DFT results

Calculations on CuRhScSi2 [I-4m2] with PBEsol yield a lowest zone-center optical phonon frequency (negative if imaginary) of 133.3 cm-1, a ρ_ab (phonon-limited, 300 K) of 32.08 μΩ cm, a phonon-limited electrical resistivity ρ_c at 300 K of 16.07 μΩ cm, an electron-phonon coupling strength λ of 0.426 and an electron mean free path λ (300 K) of 4.797 nm.
Calculations on GeF4 [I-43m] (at 2 GPa) with r²SCAN+D3(BJ) (remark: doubtful: two programs disagree under rVV10) yield a lowest zone-center optical phonon frequency (negative if imaginary) of 172.0 cm-1.
Calculations on arsenopyrite-type iridium dinitride (-2.4% (010) biaxial strain) with HSE06 yield a lowest zone-center optical phonon frequency (negative if imaginary) of 190.4 cm-1.
Calculations on CeTeH [P6_3/mmc] with MACE-MPA-0 (machine-learned potential) yield a lowest zone-center optical phonon frequency (negative if imaginary) of 87.15 cm-1.
Calculations on anti-NiAs-type niobium(III) nitride with SevenNet-l3i5 (machine-learned potential) yield a lowest zone-center optical phonon frequency (negative if imaginary) of 155.7 cm-1.
With r2SCAN, we obtain for Lu2B3C [Imm2] a lowest zone-center optical phonon frequency (negative if imaginary) of 143.6 cm-1.
With PBEsol, we obtain for ordered Ge0.5Si2.5C [Pmm2] (under uniaxial strain of +1.2% in the [100] direction) a lowest zone-center optical phonon frequency (negative if imaginary) of 84.26 cm-1.
With PET-OMAD-S+D3(BJ) (machine-learned potential), we obtain for baria [P6_3/mmc] a lowest zone-center optical phonon frequency (negative if imaginary) of 68.64 cm-1, an average κ_L at 300 K of 5.891 W/mK, a lattice thermal conductivity κ_⊥ (normal to c) at 300 K of 5.389 W/mK, a κ_L along the c axis at 300 K of 6.893 W/mK and a direction-averaged lattice contribution to the thermal conductivity at 300 K with every element isotopically pure of 5.905 W/mK. In experiments on BaO (Fm-3m), the thermal conductivity is 3 W/(m K) (ceramic, 298 K) and the thermal conductivity is 3 W/(m K) (300 K, experimental value quoted from Landolt-Börnstein).
Calculations on B2NAs [R3m] (on the lattice of B2NP) with PBEsol yield a lowest zone-center optical phonon frequency (negative if imaginary) of 111.4 cm-1.
With r2SCAN, we obtain for Sn3Si4C3 [R3m] (+1% (0001) biaxial strain) (remark: doubtful: the k-mesh, or the interpolation on it, may be too coarse) a lowest zone-center optical phonon frequency (negative if imaginary) of 43.44 cm-1.
With BLYP, we obtain for CaPbF6 [Fm-3m] (at 6 GPa) a lowest zone-center optical phonon frequency (negative if imaginary) of -91.94 cm-1, a mean high-frequency relative permittivity of 2.105, an isotropically averaged refractive index n(λ → ∞) of 1.451 and a birefringence (n_e − n_o) of 0.000.
Calculations on CuSrSi [P6_3/mmc] with HSE06 yield a lowest zone-center optical phonon frequency (negative if imaginary) of 82.59 cm-1.
With HSE06, we obtain for TiScP2 [R-3m] (20 GPa) a lowest zone-center optical phonon frequency (negative if imaginary) of 262.6 cm-1.
Calculations on PbIrZrLi [F-43m] with PET-MAD-S 1.6 (machine-learned potential) yield a lowest zone-center optical phonon frequency (negative if imaginary) of 122.7 cm-1.
With r2SCAN, we obtain for TaZr3C [Pm-3m] a lowest zone-center optical phonon frequency (negative if imaginary) of 118.3 cm-1.
Calculations on TaZrBa2O6 [Fm-3m] with PBEsol yield a lowest zone-center optical phonon frequency (negative if imaginary) of 105.4 cm-1, an electron-phonon coupling strength λ of 0.198 and an electron mean free path λ (300 K) of 14.93 nm.